Simulation summary

| formula | space group | system | theory | remark | result | lab value |
|---|---|---|---|---|---|---|
| TlBiS2 | R-3m | on the r2SCAN+rVV10 structure | B3LYP | - | calculated E$_g$ (direct) 1.30 eV | band gap = 0.4 eV |
| spinel CdYb$_2$S$_4$ | - | - | vdW-DF-cx | in its own antiferromagnetic order | net spin moment 0.00 Bohr magnetons per atom | - |
| defect chalcopyrite In$_2$CdTe$_4$ | I-4 | - | HSE06+D3 | - | volume 33.5 A^3/atom | volume = 34.10 Å³/atom (diffraction) |
| vacancy-ordered double perovskite SnCs$_2$Br$_6$ | Fm-3m | - | BEEF-vdW | - | calculated E$_g$ (direct) 1.40 eV | - |
| langasite-type TaGa$_3$Sr$_3$Si$_2$O$_{14}$ | - | - | B3LYP | of the electrons alone, at long wavelengths | optical index n 1.76; optical birefringence 0.0511 | - |
| Hg$_3$Tl$_2$S$_4$ | C2/c | - | optB86b-vdW | - | unit-cell parameter a 11.628 Å; b 6.754 Å; cell length c 13.119 Å; β 115.03 ° | - |
| V$_4$Ag$_{11}$KO$_{16}$ | Pbca | based on the r2SCAN crystal structure | G₀W₀@HSE06 | - | calculated E$_g$ (direct) 2.52 eV | - |
| scheelite-type PbWO4 | I41/a | on the r2SCAN structure | DD-RSH-CAM with spin-orbit coupling | - | calculated E$_g$ (direct) 5.19 eV | band gap = 3.9 eV (scheelite) |
| tetragonal GaAgS$_2$ | - | - | r2SCAN+D4 | - | c$_{33}$ 80.7 GPa; c$_{44}$ 21.7 GPa; c$_{66}$ 33.0 GPa | C33 = 75.8 GPa (chalcopyrite, Brillouin scattering), C44 = 24.1 GPa (chalcopyrite, Brillouin scattering), C66 = 31.4 GPa (average of published measurements) |
| defect chalcopyrite Ga$_2$HgSe$_4$ | I-4 | - | PBE0 | - | calculated E$_g$ (direct) 2.48 eV | smallest direct gap = 1.95 eV (thiogallate, 300 K, optical) |
| C15 Al$_2$Ce | - | - | rev-vdW-DF2 | - | volume 20.8 A^3/atom | volume = 21.74 Å³/atom (diffraction) |
| YbTe | Fm-3m | - | LAK | - | E$_f$ -1.62 eV per atom | - |
| ferrite (Fe) | - | - | PBE+D3 | - | polycrystalline shear modulus G 99.4 GPa; aggregate Young's modulus 258 GPa; aggregate Poisson's ratio 0.298; c$_{11}$ 309 GPa; c$_{12}$ 165 GPa; c$_{13}$ 165 GPa | shear modulus = 83 GPa (298 K), Young's modulus = 210 GPa (99% Fe), Poisson's ratio = 0.28 (welded), C11 = 230 GPa (bcc), C12 = 135 GPa (single crystal, 293 K) |
| alpha-Mo$_3$Bi$_2$O$_{12}$ | - | - | RPBE | it relaxed far from the starting structure | E$_f$ -1.68 eV per atom | - |
| defect chalcopyrite Ga$_2$ZnS$_4$ | - | - | BLYP | - | calculated E$_g$ (direct) 1.91 eV | - |
| tetragonal CsAuBr₃ perovskite | I4/mmm | - | r²SCAN | - | unit-cell parameter a 7.805 Å; cell length c 11.487 Å | a = 7.759, c = 11.308 Å (tetragonal distorted perovskite, powder X-ray diffraction) |
| NiSO$_4$·H$_2$O | C2/c | - | r2SCAN+U, Reuss's bound, as under hydrostatic pressure | - | bulk modulus B 63 GPa | bulk modulus = 60 GPa (monoclinic kieserite type (alpha), high-pressure crystallography) |
| cubic SnBaO$_3$ | Pm-3m | - | PBE+D3 | - | static dielectric constant 22.6 | static permittivity = 18 (298 K, at 2.5 MHz) |
| ICl | P2$_1$/c | - | RPBE | it relaxed far from the starting structure | volume 61.4 A^3/atom | volume = 35.72 Å³/atom (diffraction) |
| δ-Y$_2$S$_3$ | - | - | vdW-DF2 | - | E$_f$ -2.31 eV per atom | formation enthalpy = -1180 kJ/mol (298 K) |
| BaN$_6$ | P2$_1$/m | - | RPBE | - | static dielectric constant 10.2 | static permittivity = 7.7 |
| AlOCl | Pmmn | - | PBE0 | - | calculated energy band gap 8.04 eV | - |
| NaAsS2 | P21/c | - | revPBE | it relaxed far from the starting structure | E$_f$ -0.58 eV per atom | - |
| VCsO$_3$ | Pbcm | - | vdW-DF2 | - | volume 20.5 A^3/atom | volume = 19.11 Å³/atom (diffraction) |
| AlCaSiN$_3$ | Cc | based on the r2SCAN crystal structure | G0W0 and the Bethe-Salpeter equation, for the lowest exciton, which may be dark or indirect | - | calculated optical band gap 5.18 eV | AlCaSiN3 (Cmc21): optical gap = 5.3 eV (powder, absorption edge, approximate, diffuse reflection) |
| HoPO4 | I41/amd | - | AM05 | - | volume 11.8 A^3/atom | volume = 11.86 Å³/atom (diffraction) |
| hcp Sc | P6$_3$/mmc | - | vdW-DF3-opt2 | - | polycrystalline shear modulus G 33.8 GPa; aggregate Young's modulus 84.8 GPa; aggregate Poisson's ratio 0.253; c$_{11}$ 106 GPa; c$_{12}$ 38.9 GPa; c$_{13}$ 30.1 GPa | shear modulus = 29.1 GPa (CRC handbook value), Young's modulus = 79 GPa, Poisson's ratio = 0.279 (α), C11 = 99.3 GPa (hcp, single crystal, 298 K), C12 = 45.7 GPa (hcp, single crystal, 298 K), C13 = 29.5 GPa (single crystal, 300 K) |
| Er-211 (Er-211) | - | - | GGA-PBE | - | ion-clamped dielectric constant 6.41 | - |
| B1 ThC | - | - | r2SCAN+D4 | - | E$_f$ -0.42 eV per atom | formation enthalpy = -126.4 kJ/mol, or -0.655 eV/atom (cubic, 298 K) |
| Rb$_4$GeP$_4$S$_{12}$ | C2/c | - | vdW-DF3-opt2 | - | volume 26.3 A^3/atom | volume = 27.35 Å³/atom (293 K, diffraction) |
| α-BeO | - | - | RPBE | - | longitudinal elastic wave velocity 11.7 km/s; shear-wave speed 7.18 km/s; T$_{Debye}$ 1221 K | longitudinal speed of sound = 12.4 km/s, transverse speed of sound = 7280 m/s, or 7.28 km/s (porosity 0.006), Debye temperature = 1173 K (approximate) |
| tetragonal Mo$_2$N | - | - | revPBE+D3 | - | polycrystalline shear modulus G 105 GPa; aggregate Young's modulus 285 GPa; aggregate Poisson's ratio 0.354; c$_{11}$ 615 GPa; c$_{12}$ 157 GPa; c$_{13}$ 240 GPa | Mo2N (fcc, Fm-3m): Young's modulus = 401 GPa (film, nanoindentation) |